Calculations on a (110) slab of Cs3CoH6 (Fm-3m) (6.2 Å thick film) with r²SCAN yield a theoretical minimum direct band gap of 1.251 eV.
With HSE06, we obtain for BaAu2P4 (Fddd) a theoretical minimum direct band gap of 1.147 eV.
Calculations on a sheet of InTe (R-3m) (3 layers) with optB86b-vdW yield a theoretical minimum direct band gap of 0.681 eV. Experiment gives InTe (P63/mmc) a band gap of 2.1 eV (film, 1 layer, scanning tunnelling spectroscopy).
With HSE12s, we obtain for a (010) slab of Al5P2As2Sb (Cm) (4.0 Å thick film) a theoretical minimum direct band gap of 2.713 eV.